First-principles data

| compound | symmetry | case | measured | functional | remark | result |
|---|---|---|---|---|---|---|
| RuCoPbO6 | P312 | 4 GPa | - | GGA-PBEsol | doubtful | atomic volume 11.5 Å^3/atom |
| Au3Cu | I4/mmm | under biaxial strain of +1.2% in the (100) plane | - | PET-OMAD-S (machine-learned potential) | - | softest optical mode frequency at q = 0 (negative if unstable) 75.15 cm⁻¹ |
| HfSn2SSe5 | P3m1 | - | - | r²SCAN | - | hole effective mass (harmonic mean over directions) 0.556 m_0 |
| Co2Ni3Cu | P4/mmm | - | - | GGA-PBEsol | - | atomic volume 10.5 Å^3/atom |
| V6GeSn5 | P3m1 | - | - | GGA-PBEsol | doubtful | magnetic moment 0.06 Bohr magnetons per atom |
| CdZn2SeTeS | Cm | - | - | r²SCAN | - | effective mass of electrons 0.13 m_0 |
| LiHgBr3 | C2/m | - | - | CHGNet 0.3.0+D3(BJ) (machine-learned potential) | - | softest optical mode frequency at q = 0 (negative if unstable) 14.16 cm⁻¹ |
| spinel Ge3N4 | - | uniaxial [111] strain of -1.5% | - | PBEsol+D3(BJ) | - | calculated bandgap energy 2.02 eV |
| Al3NP2 | Imm2 | - | - | r2SCAN+D3(BJ) | doubtful: it includes the strain energy of another functional's geometry | formation energy from the elements -0.88 eV/atom |
| LiGaSnS4 | I-4 | - | - | r²SCAN | - | hole effective mass (harmonic mean over directions) 0.763 m_0 |
| CsRbH2I4 | I422 | - | - | WC | - | elastic Debye temperature θ_D 109.1 K |
| BaSrCa2Au4Ag4 | C2/m | - | - | vdW-DF-cx | doubtful: it includes the strain energy of another functional's geometry | formation energy from the elements -0.50 eV/atom |
| GeO2 | Pna21 | -1% uniaxial strain along [100] | unstrained GeO2 (P42/mnm): electronic permittivity 4.1 (in the basal plane); unstrained GeO2 (hexagonal, P3121): refractive index 1.71 | GGA-PBEsol | - | softest optical mode frequency at q = 0 (negative if unstable) 84.23 cm⁻¹; average ε_∞ 2.895; static refractive index n(0) averaged over directions 1.702 |
| YHfZr2 | P4/mmm | - | - | GGA-PBEsol | - | ρ_0λ averaged over transport directions 7.299 10⁻¹⁶ Ω m²; product of resistivity and electron mean free path in the ab plane 7.070 10⁻¹⁶ Ω m²; ρ × λ parallel to the c axis 7.805 10⁻¹⁶ Ω m²; VRH Poisson's ratio 0.302; v_L (polycrystal) 4.064 km s⁻¹; isotropic aggregate V_S 2.163 km s⁻¹ |
| SiH3Br | Cmc2_1 | - | - | MACE-MPA-0+D3(BJ) (machine-learned potential) | - | atomic volume 17.1 Å^3/atom |
| Cd4SeTe3 | I-42m | - | - | r²SCAN | - | calculated bandgap energy 1.07 eV |